Sr2SSe (space group R-3m) by r2SCAN-L -> volume 28.9 A^3/atom
HfAg2 (space group P4/nmm, no. 129), under an applied pressure of 2.5 GPa by GGA-PBEsol -> volume 18.0 A^3/atom
Pt3S2 (space group R32, no. 155) by MACE-MPA-0 (machine-learned potential) -> volume 17.1 A^3/atom
Ba2FeAuN (space group P4/mmm) by GGA-PBEsol -> volume 22.7 A^3/atom
CoPdNi4 (space group P2/m) by HSE (remark: doubtful: it relaxed to a cell whose proportions differ from the given one's by over 8%) -> volume 12.2 A^3/atom
Ga3Al2N4P (space group R3m), -1% biaxial strain in the (10-10) plane by HSE -> volume 12.3 A^3/atom
W5Cr (space group P4/mmm, no. 123) by HISS -> volume 15.0 A^3/atom
Pt6SiGe3 (space group C2/m, no. 12), uniaxial strain ∥ [100]: +1.6% by GGA-PBEsol -> volume 15.7 A^3/atom
Zr2Zn (space group P6_3/mmc, no. 194) by MACE-MPA-0 (machine-learned potential) -> volume 19.7 A^3/atom
Ca2FeCo3Si2P2 (space group C2, no. 5), biaxially strained by -1.2% in the (001) plane by optB88-vdW -> volume 14.3 A^3/atom
AlAsSiSe (space group P3m1, no. 156) by LDA -> volume 23.1 A^3/atom
D019 Mn3Ge, uniaxial strain ∥ [0001]: -2.25% by MACE-MPA-0 (machine-learned potential) -> volume 11.7 A^3/atom
LiAlTe2 (space group P3m1, no. 156) by vdW-DF3-opt1 -> volume 26.2 A^3/atom
K2OsO2Br3Cl (space group Fmm2, no. 42) by MACE-MPA-0+D3(BJ) (machine-learned potential) -> volume 27.4 A^3/atom
LiBiF4 (space group I41/amd) by r²SCAN -> volume 13.3 A^3/atom [measured: LiBiF4 (I41/a): volume 13.25 Å³/atom (diffraction)]
ScNi2P2 (space group I4/mmm, no. 139) by optPBE-vdW -> volume 13.4 A^3/atom
LaAlTe2 (space group Pm), -2.4% uniaxial strain along [001] by GGA-PBEsol -> volume 27.8 A^3/atom
Sc2BiSbO8 (space group Cmmm, no. 65) by GGA-PBEsol -> volume 12.4 A^3/atom
HgInPTe (space group R3m, no. 160), biaxially strained by +1.5% in the (10-10) plane by LDA -> volume 29.4 A^3/atom
Au2Br3Cl (space group Pm, no. 6) by r2SCAN+rVV10 -> volume 27.5 A^3/atom
AgCuZnSnSe4 (space group I-4) by HSE -> volume 25.0 A^3/atom
Cs2VI3F (space group Immm, no. 71), uniaxial strain ∥ [010]: +2% by HSE -> volume 38.0 A^3/atom
MnP-type WP (space group Pnma), +2% uniaxial strain along [100] by MACE-MPA-0 (machine-learned potential) -> volume 14.7 A^3/atom [measured: unstrained WP (Pnma): volume 14.39 Å³/atom (diffraction)]
Rb3K3Hg3Te2Se (space group Imm2, no. 44), under an applied pressure of 1 GPa by GGA-PBEsol -> volume 32.9 A^3/atom